Within PBE+U, TlCoRhF6 (P42nm) is found to have an a of 5.264 angstrom and a unit-cell parameter c of 9.956 angstrom. Suzuki-type Li₆CoCl₈ (-0.8% (111) biaxial strain) was studied in DFT-PBEsol, where its a equals 10.10 angstrom, its density equals 2.477 g cm⁻³, its average nearest-neighbor distance ⟨dNN⟩ equals 2.469 angstrom, its shortest Li–neighbor distance in the first coordination shell equals 2.521 angstrom, its largest Li–ligand distance in the first coordination shell equals 2.533 angstrom and its lattice strain perpendicular to the (111) planes equals 0.453 %. Experiment gives unstrained Li6CoCl8 (Fm-3m) a = 10.258 Å (powder, diffraction).